First-principles data

DFT-HSE06 predicts that FrBa2F5 [No. 139] (remark: without LO-TO splitting) has a highest zone-center phonon frequency of 321 cm⁻¹. CAM-B3LYP predicts that M'-YTaO4 [P2/c] (+1% biaxial strain in the (100) plane) has a calculated smallest direct gap of 9.293 eV. Experiment gives unstrained YTaO4 (C2/c) an optical gap of 5.0 eV (single crystal, absorption edge from Tauc plots of polarized transmittance). rev-vdW-DF2 predicts that Pb4CdSTe4 [No. 160] (+3.6% shear, axes [11-20] and [1-100]) (remark: doubtful: the k-points may have missed a band edge, or a crossing of bands) has a calculated band gap of 0.5 eV. DFT-r2SCAN gives Pt2AgAu5 [No. 139] (-1% axial strain in the [110] direction) a mean transverse strain of 0.461 %. EAM (force field) predicts that Ti4CuAl3 [No. 123] has a bulk modulus of 78 GPa. HSEsol gives VTaCN [No. 157] a density of states within about 0.4 eV of the Fermi level of 0.297 states/eV per atom. PET-OMAD-S (machine-learned potential) predicts that Y2Sc2CSn2 [No. 139] has a volume of 22 Å³ per atom. DFT-HSE06 gives ZrTaNb2 [No. 225] a calculated band gap of 0.0 eV. DFT-PBEsol gives Zn4SSe3 [No. 115] a bulk modulus of 69 GPa. PET-OMat-S (machine-learned potential) predicts that W3NbC2N2 [No. 25] has a volume of 11 Å³ per atom. GFN1-xTB (tight binding) gives Ru (-3% axial strain in the [11-20] direction) a volume of 14 Å³ per atom. Experimentally, unstrained Ru (P63/mmc) has a volume of 13.55 Å³/atom (diffraction). DFT-PBEsol predicts that In2B2AsP3 [Pm] has a volume of 18 Å³ per atom. DFT-HSE06 predicts that NaMg2Cd2P3 [No. 166] has a density of 3.636 g/cm³, a mean distance to the nearest neighbour of 2.624 Å, a lattice constant a of 4.305 Å, a lattice constant c of 33.25 Å and a mean distance from the Na site to its 12 nearest neighbours of 3.280 Å. DD-PBE0 predicts that K3H2F [No. 71] (under 1.5 GPa pressure) has a calculated band gap of 7.0 eV. SCAN+rVV10 predicts that RhClI2 [C2/m] has a formation energy of -0.7 eV per atom. DFT-r2SCAN predicts that LaNaS2 [No. 160] has a volume of 26 Å³ per atom.